VNbO4 (space group Cmmm, #65) (antiferromagnetic order between adjacent (110) planes) was studied in PBE+U, where its net moment equals 0.00 μB/atom.

Within DFT-LDA, MnGe (space group P213) is found to have a net moment of 1.03 μB/atom. Measurements on it find a saturation moment per atom of 1 μB (cubic B20 (FeSi type), ceramic, high-field magnetisation).

La3VO6 (space group Cmc2_1, #36) was studied in DFT (r2SCAN), where its net moment equals 0.20 μB/atom.

Within DFT (PBE), MnVO3 (space group R-3, #148) (external pressure of 3 GPa) is found to have a net moment of 0.80 μB/atom.

Within rev-vdW-DF2, BiCrS2Br2 (space group Pmm2, #25) (uniaxial [010] strain of +2.4%) is found to have a net moment of 0.50 μB/atom.

Within LDA+U, Bi2FeAlO6 (space group R-3, #148) (-2% biaxial strain parallel to (0001)) is found to have a net moment of 0.50 μB/atom.

A two-dimensional (2D) nanosheet of Fe2SbPSe6 (at the lattice parameters of Mn2SbPSe6) was studied in DFT (PBE), where its net moment equals 0.20 μB/atom.

TiTaO4 (space group P-4m2, #115) (at the lattice parameters of ScTaO4) was studied in rSCAN, where its net moment equals 0.16 μB/atom.

RuIrCo (space group P3m1, #156) (external pressure of 6 GPa) was studied in DFT (PBEsol), where its net moment equals 0.00 μB/atom.

Within DFT (r2SCAN), Ni7ZnO8 (space group Amm2) is found to have a net moment of 0.12 μB/atom.

Within AM05, Sr2VReS6 (space group Fm-3m, #225) is found to have a net moment of 0.02 μB/atom.

Mn2Co2N (space group Cmmm, #65) ([010]–[100] shear strain: +3%) was studied in DFT (PBEsol), where its net moment equals 1.32 μB/atom.